CuGa3As2Se2 (P-4m2)
functional: a calculation of effective masses (r2SCAN on HSE06's structure, without spin-orbit coupling)
⟨m_h*⟩: 0.63 m_e
DOS effective mass of electrons m_de: 0.05 m_e
minimum directional electron effective mass: 0.05 m_e
maximum directional electron effective mass: 0.07 m_e
energy separation to the next conduction band at the CBM: 1.16 eV
hole density-of-states effective mass: 1.44 m_e

stannite Cu2HgGeS4 (I-42m)
functional: r2SCAN
electron effective mass: 0.10 m_e

Si3AsP2Cl3 (P31m), start: r²SCAN
functional: GW (G₀W₀@r2SCAN)
calculated band-gap energy: 3.66 eV

TiOF2 (P4/mmm)
functional: HSE06
calculated band-gap energy: 3.79 eV
expt.: TiOF2 (cubic, Pm-3m): band gap 2.97 eV (powder, UV-Vis diffuse reflectance)

GaTeCl (Cmc2_1)
functional: r2SCAN+rVV10
remark: without LO-TO splitting
top zone-centre optical mode: 362 cm-1

NaIn2 (Cmcm)
functional: PBEsol
atomic volume: 25.4 Å³ per atom

Pt4Ge (Cmmm)
functional: PBEsol
atomic volume: 15.9 Å³ per atom

TcIrAl2 (Fm-3m)
functional: r2SCAN
magnetic moment per atom: 0.00 Bohr magnetons per atom

delafossite AgAlO2 (R-3m)
functional: HSE06
calculated band-gap energy: 2.80 eV
expt.: band gap 3.2 eV (3-layer polytype, powder, diffuse reflectance)

AgAuCl4 (I-4)
functional: optB86b-vdW
atomic volume: 26.9 Å³ per atom
expt.: AgAuCl4 (C2/c): volume 24.88 Å³/atom (diffraction)

Ba3CaMoO7 (P2_1/m), gap: G0W0, wavelength: 589, thickness: 500
functional: an independent-particle absorption spectrum (r2SCAN, shifted to G0W0's gap)
calculated offset of the absorption edge above E_g: 0.28 eV
n at 589 nm: 2.11
Δn(589 nm): 0.027

Cs2CrSnCl6 (P4/mmm)
functional: r2SCAN+rVV10
remark: the magnetic order is undecided
magnetic moment per atom: 0.00 Bohr magnetons per atom

KMnTe2 (I-4m2)
functional: HSE06
calculated band-gap energy: 0.00 eV

Na23Ba6B30 (P4/mmm), wavelength: 800, thickness: 10
functional: r2SCAN
red–green coordinate a*: 23
CIELAB b*: 32
C*: 39
flat-surface solar absorptance: 35 %
daylight transmittance at a film thickness of 10 nm: 84 %
width of the energy window where the principal components of Re ε differ in sign: 0.00 eV

Ra2AgBi (Fm-3m)
functional: r2SCAN
E_f: -0.68 eV per atom

Cu2AuNbSe4 (P-42m)
functional: HSE06
calculated min. direct gap: 2.51 eV

K2BrCl5 (R-3m)
functional: evGW0
calculated band-gap energy: 5.33 eV

KSn2Br5 (I4/mcm)
functional: r2SCAN+rVV10, averaged at 300 K
⟨m_h*⟩: 1.82 m_e

Na2CdSiO4 (I-42m)
functional: a thermal average over PBEsol's bands (fitted to HSE06's)
HSE06 conductivity effective mass of electrons: 0.420 m_e

PbYBiSe4 (P2/m)
functional: r2SCAN+rVV10
remark: without LO-TO splitting
top zone-centre optical mode: 194 cm-1

LiMnS2 (I4_1/amd)
functional: r2SCAN
magnetic moment per atom: 1.00 Bohr magnetons per atom

LiWSbO6 (P4_2nm)
functional: a learned potential, harmonic, on a structure that the potential relaxed and DFT didn't
wavenumber of the lowest-lying q = 0 optical phonon computed with an ML potential (negative for an unstable mode): 57 cm-1
highest Γ-point phonon frequency without LO-TO splitting (machine-learning potential): 941 cm-1
lowest phonon frequency at cell-doubling wavevectors from a machine-learning potential (negative if imaginary): 39 cm-1
largest imaginary phonon frequency from a machine-learning potential (given as negative, 0 if none): 0 cm-1
phonon ω_max (MLIP): 954 cm-1
⟨ω_ph⟩ (ML potential): 405 cm-1

Ba3Ge2O4Te3 (R3m)
functional: G₀W₀@r2SCAN
calculated target G0W0 bandgap for the scissors-shifted spectrum: 3.11 eV
quasi-particle gap from single-shot GW: 3.11 eV
expt.: band gap 2.08 eV (trigonal)

ordered ScTe0.5Se0.5 (P-6m2)
functional: PBEsol
room-temperature resistivity: 45.8 μΩ-cm

CaNi4B (P6/mmm)
functional: r2SCAN, for the best-conducting or the mean polarisation
energy of the lowest-lying plasmon mode for the most conducting or the mean polarization: 13.28 eV

Na2Sr(CO3)2 (P1)
functional: HSE06
calculated band-gap energy: 6.05 eV

LiBaVO4 (I-4)
functional: HSE06
calculated min. direct gap: 5.66 eV

3R-MoSe2
functional: r2SCAN+rVV10
total (electronic + ionic) dielectric constant: 13.3
expt.: MoSe2 (2H, P63/mmc): static permittivity 17.8 (in the basal plane, infrared reflectivity)

LiLuC (Pnma)
functional: r2SCAN+D4
magnetic moment per atom: 0.00 Bohr magnetons per atom

Li2PdAu (Fm-3m)
functional: r2SCAN
atomic volume: 13.6 Å³ per atom

Ba2ZnO2Te (Cmcm), temperature: 300
functional: Boltzmann equation in PET-MAD, on a structure that the potential relaxed and DFT didn't
mean lattice thermal conductivity κ_L at room temperature (BTE, machine learning potential): 1.59 W m-1 K-1
κ_ph at room temperature along the most thermally conductive direction, from the BTE using a machine learning potential (MLP): 1.88 W m-1 K-1
lattice thermal conductivity along the least conductive direction at room temperature (BTE, machine-learned potential): 1.30 W m-1 K-1
lattice thermal conductivity anisotropy ratio κ_max/κ_min at room temperature (BTE, machine-learned potential): 1.44
average isotopically pure lattice thermal conductivity at room temperature (BTE, machine-learning potential): 1.60 W m-1 K-1
mean relative phonon linewidth at room temperature (BTE, machine-learning potential): 4.8 %

Ba3Rh4Pb4 (I-43m)
functional: PBEsol
electrical resistivity of a square nanowire 8 nm wide at room temperature: 171.5 μΩ-cm